{"formula": "ScAlO3", "sg": "P21/m", "xc": "LDA", "remark": "doubtful", "hole mass (harmonic mean over directions) [m_e]": 2.302}
{"formula": "TiFeO3", "sg": "R3c", "xc": "rVV10", "remark": "doubtful: it includes the strain energy of another functional's geometry", "formation energy [eV/atom]": -2.4, "lab value": "TiFeO3 (ilmenite, R-3): formation enthalpy -1239 kJ/mol, or -2.5688 eV/atom (298 K)"}
{"formula": "wurtzite boron monophosphide", "sg": "P6_3mc", "case": "(10-10) in-plane biaxial strain of +1%", "xc": "TM", "volume [Å³/atom]": 12, "lab value": "unstrained BP (F-43m): volume 11.77 Å³/atom (diffraction)"}
{"formula": "LiGeNO", "sg": "Pmmn", "xc": "GW (G0W0@HSE06)", "calculated band gap [eV]": 4.1}
{"formula": "TiCo2Si", "sg": "Fm-3m", "xc": "LDA", "lowest optical phonon at the zone centre (negative if imaginary) [cm⁻¹]": 213.0}
{"formula": "ZrRh2Li", "sg": "P4/mmm", "case": "+2.4% shear strain between [110] and [001]", "xc": "HSE06", "density of states within about 0.2 eV of the Fermi level [states/eV per atom]": 0.352, "mean Fermi velocity [10⁵ m/s]": 6.491, "energy relative to the unstrained cell [meV/atom]": 1.685, "shear stress [GPa]": 1.553}
{"formula": "zinc(II) oxide (ZnO)", "sg": "R3m", "case": "uniaxially strained by +1.5% along [0001]", "xc": "PBEsol on HSE06 bands + SOC", "remark": "doubtful", "electron mobility at 300 K (across the stress, on average) [cm²/(V s)]": 363.8, "lab value": "unstrained ZnO (adamantine, P63mc): electron mobility 200 cm²/(V s) (300 K, Hall mobility)"}
{"formula": "Zn3CdSe4", "sg": "Amm2", "xc": "Stillinger-Weber (force field)", "volume [Å³/atom]": 26}
{"formula": "B2Al2PAs3", "sg": "Cm", "xc": "r²SCAN+D3(BJ)", "remark": "doubtful", "electron effective mass [m_e]": 0.26}
{"formula": "V3Au", "sg": "Cmmm", "xc": "HSE06", "remark": "doubtful: it includes the strain energy of another functional's geometry", "formation energy [eV/atom]": 0.0}
{"formula": "SrCoF6", "sg": "R-3m", "case": "uniaxially strained by +2.25% along [1-100]", "xc": "GGA-PBEsol", "magnetic moment [μB/atom]": 0.1}
{"formula": "La8AgAuAl2", "sg": "I4/mmm", "xc": "HSE06", "calculated band gap [eV]": 0.0}
{"formula": "Ni2Co3Pd", "sg": "P-6m2", "xc": "LDA+SOC", "magnetic moment [μB/atom]": 1.1}
{"formula": "PdPtH6", "sg": "R-3", "xc": "HSE06", "density of states within about 0.2 eV of the Fermi level [states/eV per atom]": 0.108}
{"formula": "2H-barium nickel trioxide", "sg": "P6_3/mmc", "case": "uniaxially strained by -2% along [0001]", "xc": "OFR2", "volume [Å³/atom]": 13, "lab value": "unstrained BaNiO3 (P63/mmc): volume 13.20 Å³/atom (diffraction)"}
{"formula": "MgSiS3", "sg": "R-3", "xc": "r²SCAN+D3(BJ)-ATM", "mean electronic relative permittivity": 6.489, "long-wavelength refractive index (mean over directions)": 2.547}
{"formula": "RuRhAu2", "sg": "I-4m2", "xc": "r²SCAN", "volume [Å³/atom]": 15}
{"formula": "Pb4CdSTe4", "sg": "R-3m", "case": "uniaxially strained by +1% along [1-100]", "xc": "r²SCAN", "lowest optical phonon at the zone centre (negative if imaginary) [cm⁻¹]": 16.45}
{"formula": "strontium molybdate(VI) (SrMoO4)", "sg": "R-3m", "xc": "N12", "volume [Å³/atom]": 12, "lab value": "SrMoO4 (I41/a): volume 14.55 Å³/atom (diffraction)"}
{"formula": "Co2NiSi3P6", "sg": "C2", "xc": "BEEF-vdW", "density of states within about 0.4 eV of the Fermi level [states/eV per atom]": 0.519}
{"formula": "Ca2Cu2AsSb", "sg": "P-6m2", "case": "-2.4% biaxial strain in the (10-10) plane", "xc": "MACE-MPA-0 (machine-learned potential)", "remark": "without LO-TO splitting", "highest zone-center phonon [cm-1]": 229}
{"formula": "NiO2F2", "sg": "P-1", "xc": "rVV10", "volume [Å³/atom]": 11}
{"formula": "Si3Sb4", "sg": "P63/m", "xc": "HSE06", "volume [Å³/atom]": 32}
{"formula": "LaInF6", "sg": "Fm-3m", "case": "+2% equibiaxial strain in (001), other strain components zero", "xc": "GGA-PBEsol", "static dielectric constant": 6}
{"formula": "TiNbCN", "sg": "P2_1/m", "xc": "GGA-PBEsol", "formation energy [eV/atom]": -1.2}
{"formula": "NbNiCd", "sg": "F-43m", "xc": "r²SCAN", "density of states within about 0.2 eV of the Fermi level [states/eV per atom]": 1.514, "mean Fermi velocity [10⁵ m/s]": 2.216, "Drude plasma energy (mean over directions) [eV]": 4.186, "resistivity times mean free path, ρλ (mean over directions) [10⁻¹⁶ Ω m²]": 8.862}
{"formula": "GaTaO4", "sg": "Cmmm", "case": "+2% uniaxial strain along [100]", "xc": "r²SCAN", "energy relative to the unstrained cell [meV/atom]": 7.273, "uniaxial stress, positive in tension [GPa]": 10.79}
{"formula": "tungsten(V) oxytribromide (WOBr3)", "sg": "C2/m", "case": "uniaxially strained by +1% along [100]", "xc": "HSE06", "calculated band gap [eV]": 0.0}
{"formula": "WNbS2Se2", "sg": "P-6m2", "case": "at the lattice parameters of WVS2Se2", "xc": "HSE06+D3(BJ)", "lowest optical phonon at the zone centre (negative if imaginary) [cm⁻¹]": 35.85}
{"formula": "Pb2AuI7", "sg": "P-1", "xc": "r²SCAN", "volume [Å³/atom]": 41}
{"formula": "HfTiSn2C4", "sg": "P3m1", "xc": "PBEsol+DMFT", "largest lasting moment of a d shell in the paramagnet [μB]": 0.000, "largest instantaneous moment of a d shell [μB]": 1.447}
{"formula": "Ba3SrAu2O4Br2", "sg": "Cm", "case": "on the lattice of Ba3SrAu2O4I2", "xc": "HSE06", "calculated smallest direct gap [eV]": 3.653}